Calculated properties

Mn₃Al₂Sn (space group P3̄m1) was studied in GGA-PBEsol, where its E_f equals -0.01 eV per atom. Within HSE, ordered In₀.₂Al₀.₈N (space group I4̄) is found to have a theoretical min. direct gap of 4.132 eV. Experiment gives In0.2Al0.8N (alloy, P63mc) a band gap of 4.44 eV (film, in the basal plane, 300 K, spectroscopic ellipsometry). purple plague (AuAl2) (space group Fm-3m) (-1.5% biaxial strain in the (111) plane, other dimensions held) was studied in HSEsol+SOC, where its lowest zone-center optical phonon frequency (negative if imaginary) equals 251.3 cm-1. Within AM05, Mo₃Ru (space group P2/m) is found to have an electronic density of states near the Fermi level (within about 0.2 eV) of 1.002 states/eV per atom and a mean Fermi velocity ⟨vF⟩ of 4.198 10⁵ m/s. HgMg3Se3Te (space group P3m1) was studied in GGA-PBEsol, where its cell volume per atom equals 28.3 Å3/atom. Within PET-OMat-S+D3(BJ) (machine-learned potential), AlSiS₃ (space group P3̄1m) is found to have an elastic stiffness coefficient c44 of 0.81 GPa and a Poisson's ratio (Voigt–Reuss–Hill average) of 0.315. Within TPSS, defect zinc-blende Si₃P₄ (+1.5% biaxial (110) strain at constant perpendicular cell length) is found to have a theoretical energy band gap of 0.50 eV. Within rVV10, TiSSe (space group P3m1) is found to have a cell volume per atom of 21.0 Å3/atom.